Simulation summary

According to HSE06, monoclinic Al4InGaP4As2 in Cm, monoclinic has an atomic volume of 22 Å^3/atom.
According to r2SCAN, tetragonal intermetallic Fe5Co4 in I4/mmm, tetragonal has an atomic volume of 11 Å^3/atom.
According to r2SCAN, Ta3V2Pd in Cmmm has an atomic volume of 16 Å^3/atom.
According to r2SCAN, triclinic NaPSe3 in P-1, triclinic has an atomic volume of 27 Å^3/atom.
At the LDA level, In2Bi2SSeTe4 in Cm shows an atomic volume of 29 Å^3/atom.
At the PBEsol level, AlGa3Ge2O10 in Cm shows an atomic volume of 11 Å^3/atom.
According to SevenNet-l3i5 (machine-learned potential), tetragonal intermetallic HfTa5Mo4 in P4/mmm, tetragonal has an atomic volume of 18 Å^3/atom.
According to r2SCAN, orthorhombic In2Ga3As4Sb in Imm2, orthorhombic has an atomic volume of 26 Å^3/atom.
According to r2SCAN, rhombohedral intermetallic Cr8Ru5 in R-3m, rhombohedral has an atomic volume of 12 Å^3/atom.
At the r2SCAN level, rhombohedral Ag2Hg6BiSbO12 in R-3, rhombohedral shows an atomic volume of 16 Å^3/atom.
According to r2SCAN+D4, hexagonal KInO2 (potassium indium oxide) in P6_3/mmc, hexagonal has an atomic volume of 14 Å^3/atom.
At the SCAN+rVV10 level, rhombohedral aluminium monoselenide in R-3m, rhombohedral shows an atomic volume of 25 Å^3/atom.
According to PET-OMat-S (machine-learned potential), NiAuAgIn2 in P3m1 has an atomic volume of 20 Å^3/atom.
Experimentally, MgS (Fm-3m) has a volume of 17.61 Å³/atom (diffraction). According to PBEsol, tetragonal magnesium monosulfide in P4_2/mnm, tetragonal has an atomic volume of 24 Å^3/atom.
According to r2SCAN, orthorhombic intermetallic CaMg3La2Pt4 in C222, orthorhombic has an atomic volume of 22 Å^3/atom.
According to r2SCAN, monoclinic ZrTiN (zirconium titanium nitride) in C2/m, monoclinic has an atomic volume of 14 Å^3/atom.